DFT results

In experiments on SnO (black tetragonal, P4/nmm), the density is 6.32 g/cm³. rev-vdW-DF2 predicts that SnO (space group R3c) has a theoretical density of 5.35 g/cc.

DFT (r2SCAN) gives LiVS2 (space group R-3m) a theoretical band gap of 0.2 eV.

hybrid DFT (HSE06) predicts that CsBaSb (space group P4/nmm) has a theoretical minimum direct band gap of 1.58 eV.

DFT (r2SCAN) predicts that K8Ni2Se2Cl7 (space group I4/mmm) has a theoretical band gap of 0.0 eV.

DFT-PBEsol predicts that Ca2O3(BrO3)3 (space group P1) has an enthalpy of formation of -0.7 eV/atom.

r2SCAN+U gives PrMn2O5 (space group Pbam) (remark: 4f moments left out; the magnetic order is undecided) a magnetic moment of 0.9 μB per atom.

r2SCAN+rVV10 predicts that Hg3TeBr6 (space group P1) has an energy above the convex hull of competing phases of 36 meV atom⁻¹.

DFT (r2SCAN) gives BaSrRu2O6 (space group P4/mmm) a theoretical density of 6.91 g/cc, an energy above the convex hull of competing phases of 26 meV atom⁻¹, a cohesion energy of 5.37 eV/atom and an electronic DOS g(E_F) of 0.25 per eV per atom.

DFT (r2SCAN) gives K2SrWO5 (space group C2) an atomic volume of 18 A^3/atom.

DFT (r2SCAN) gives AgAl3Te5 (space group Cc) (treated as non-magnetic) an enthalpy of formation of -0.5 eV/atom.

DFT (r2SCAN) gives Eu3(AsO4)2 (space group R-3m) an enthalpy of formation of -2.4 eV/atom.

r2SCAN+rVV10 gives RbNi2AlO6 (space group P-31m) an enthalpy of formation of -1.8 eV/atom.

DFT (r2SCAN) predicts that ZrCrGe (space group P4/nmm) has a theoretical density of 6.90 g/cc, an energy above the convex hull of competing phases of -36 meV atom⁻¹, a cohesion energy of 4.97 eV/atom and an electronic DOS g(E_F) of 0.35 per eV per atom.

In experiments on Pr2O2Se (hexagonal, P-3m1), the density is 6.65 g/cm³. DFT-PBE gives Pr2O2Se (space group P-3m1) (treated as non-magnetic) a theoretical density of 6.41 g/cc.

hybrid DFT (HSE06) predicts that UO2(OH)2·H2O (space group Ima2) has a theoretical minimum direct band gap of 4.00 eV.

hybrid DFT (HSE06) gives Al2SiCN2 (space group Cmc2_1) a theoretical minimum direct band gap of 4.95 eV.

r2SCAN+rVV10 gives Ca3AsBr3 (space group Pm-3m) an enthalpy of formation of -2.0 eV/atom.

DFT-PBE gives VMoO5 (space group P4/nmm) a theoretical density of 3.54 g/cc, an energy above the convex hull of competing phases of 3 meV atom⁻¹ and a cohesion energy of 6.06 eV/atom.

In the lab, SrClF (P4/nmm) shows a volume of 19.74 Å³/atom (diffraction). HSE06+D3 predicts that matlockite-type SrClF has an atomic volume of 19 A^3/atom.

r2SCAN+rVV10 gives Ba2TiPoO6 (space group R3) a magnetic moment of 0.0 μB per atom.

DFT (r2SCAN) predicts that Zr6Rh16Si7 (space group Fm-3m) has an atomic volume of 15 A^3/atom.

r2SCANh predicts that CaCuO2Br (space group Cmmm) has a theoretical band gap of 0.8 eV.

DFT (r2SCAN) predicts that KNb4O5F (space group P4/mmm) has a magnetic moment of 0.0 μB per atom.

r2SCAN+rVV10 gives RuPSe (space group P21/c) a shear modulus μ of 115 GPa and an elastic modulus of 282 GPa.

hybrid DFT (HSE06) predicts that RbLiS (space group P4/nmm) has a theoretical band gap of 4.0 eV.

DFT (r2SCAN) predicts that NpF3 (space group P6_3/mmc) has an enthalpy of formation of -4.1 eV/atom.

DFT (r2SCAN) predicts that Mn7Co3Ga2C2 (space group I4/mmm) has an enthalpy of formation of -0.1 eV/atom.

DFT (r2SCAN) predicts that Li2La2Ti3O10 (space group I4/mmm) has a theoretical density of 5.06 g/cc, an energy above the convex hull of competing phases of 15 meV atom⁻¹ and a cohesion energy of 6.50 eV/atom.

r2SCAN+rVV10 predicts that Cs2AgMnCl6 (space group Fm-3m) has a highest magnetic moment on any atom of 3.93 μB, a μ_0M of 0.18 T, an absolute spin polarisation at the Fermi level of 100 % and a FM stabilisation energy against the most favourable competing order of 69.9 meV per magnetic atom.

DFT (r2SCAN) predicts that HfTa3B4 (space group Pm) has an enthalpy of formation of -0.9 eV/atom.

hybrid DFT (HSE06) gives CsRb2Au3Te3 (space group R-3c) a theoretical band gap of 2.5 eV.

DFT-PBE gives Zr3B4Cl2 (space group P-3m1) an atomic volume of 15 A^3/atom.